DFT results

lithium chromium oxide (Li6Cr2O7) in #14 | PBE+U | unit cell dimension a 5.037 Å | b lattice parameter 5.781 Å | c-axis length 9.777 Å | conventional unit cell angle β 110.5 degrees
CdZn3S4 in P3m1, +3% biaxial strain in the (0001) plane | PBEsol | unit cell dimension a 3.974 Å | c-axis length 24.98 Å | density ρ 4.247 g/cm^3 | ⟨dNN⟩ 2.353 Å | minimum first-shell distance around S 2.316 Å | d_max from S to its first coordination shell 2.522 Å
W2GeSi3 in Amm2, +1% uniaxial strain along [100] | PBE | unit cell dimension a 4.653 Å | b lattice parameter 4.607 Å | c-axis length 7.957 Å | density ρ 10.21 g/cm^3 | ⟨dNN⟩ 2.625 Å | minimum first-shell distance around W 2.626 Å
CoAuSe4 in P21/c, +1% biaxial strain in the (001) plane | PBE | unit cell dimension a 6.572 Å | b lattice parameter 6.074 Å | c-axis length 6.000 Å | density ρ 7.942 g/cm^3 | ⟨dNN⟩ 2.461 Å | minimum first-shell distance around Au 2.582 Å
hexagonal WN in #187 | PBEsol | unit cell dimension a 2.847 Å | c-axis length 2.878 Å | density ρ 16.26 g/cm^3 | ⟨dNN⟩ 2.185 Å | minimum W–neighbor distance d_min 2.185 Å; vs experiment: a = 2.89, c = 2.83 Å (diffraction), density = 15940 kg/m³ (hexagonal)
ordered Mg0.5Hg0.25Zn0.25S in #99 | PBEsol | unit cell dimension a 3.676 Å | c-axis length 10.66 Å | density ρ 5.102 g/cm^3 | ⟨dNN⟩ 2.545 Å
magnesium chromium oxide (MgCr2O4) in #36 | PBE | unit cell dimension a 2.916 Å | b lattice parameter 9.396 Å | c-axis length 9.763 Å | density ρ 4.774 g/cm^3 | ⟨dNN⟩ 1.994 Å | minimum first-shell distance around O 1.967 Å; vs experiment: MgCr2O4 (cubic spinel, Fd-3m): density = 4.415 g/cm³ (specific gravity)
cadmium zinc oxide (CdZn2O3) in #44, (100) plane strained biaxially by +0.75% | PBE | unit cell dimension a 3.341 Å | b lattice parameter 10.27 Å | c-axis length 4.851 Å | density ρ 5.808 g/cm^3 | ⟨dNN⟩ 2.043 Å | minimum first-shell distance around Zn 2.002 Å